With PBEsol, we obtain for ordered In0.25Al0.75P0.75Sb0.25 (Pmm2, no. 25) (remark: without LO-TO splitting) a top zone-centre optical mode of 420 cm⁻¹.

In experiments on ZrGeO4 (I41/a), the bulk modulus is 238 GPa (high-pressure angle-dispersive powder X-ray diffraction). Calculations on ZrGeO4 (I41/amd) with MACE-MPA-0 (machine-learned potential) yield a compression modulus of 188 GPa.

Calculations on CuHg2InTe4 (Cm) with r2SCAN yield an atomic volume of 32.8 A^3/atom.

Calculations on NiPtCo4 (P6/mmm, no. 191) with LDA yield a mean density of states in a window of roughly ±0.2 eV centred on EF of 1.220 states/eV per atom, a spin polarisation near the Fermi level of -77.09 % and a highest spin moment of any atom of 1.712 Bohr magnetons.

Calculations on KCaI3 (potassium calcium triiodide) (R-3, no. 148) with r2SCAN yield a formation energy per atom of -1.93 eV atom⁻¹.

With HSE06, we obtain for Cs2SrF4 (I4/mmm) (-0.5% biaxial strain in the (001) plane) an atomic volume of 24.2 A^3/atom.

With PET-OMat-S (machine-learned potential), we obtain for Ga2SSe2 (I41md, no. 109) a lowest q = 0 optical phonon frequency ν_opt (minus sign if imaginary) of 59.69 cm⁻¹, a direction-averaged lattice contribution to the thermal conductivity at 300 K of 2.208 W/(m K), an in-plane (⊥ c) lattice thermal conductivity at 300 K of 2.441 W/(m K), a lattice thermal conductivity in the c direction at 300 K of 1.741 W/(m K) and a mean phonon thermal conductivity κph at 300 K, excluding phonon-isotope scattering of 2.225 W/(m K).

Calculations on AlNi2Mo (P4/mmm, no. 123) with PBEsol yield a lowest q = 0 optical phonon frequency ν_opt (minus sign if imaginary) of 165.2 cm⁻¹, an ab-plane electron-phonon resistivity at 300 K of 16.48 μΩ-cm, a phonon resistivity ρph parallel to c at T = 300 K of 26.88 μΩ-cm, an electron-phonon coupling strength λ of 0.512 and an electronic mean free path at T = 300 K of 4.697 nm.

Calculations on Ga2InS2 (R3m, no. 160) with PBEsol yield a mean density of states in a window of roughly ±0.2 eV centred on EF of 0.266 states/eV per atom.

With HSE06, we obtain for KRuF6 (potassium hexafluororuthenate(V)) (P312, no. 149) an atomic volume of 19.5 A^3/atom.

With HSE06, we obtain for NiMgO2 (Pmmm, no. 47) an a-axis lattice constant of 2.958 Å, a unit-cell edge length b of 2.960 Å, a unit cell dimension c of 4.176 Å, a D_calc of 5.223 g/cm³, a mean NN distance of 2.088 Å and a shortest Mg–neighbor distance in the first coordination shell of 2.088 Å.

With PBEsol, we obtain for Li2O (dilithium oxide) (P42/mnm, no. 136) (initial space group P42/mnm) a calculated direct gap Eg,dir of 3.481 eV.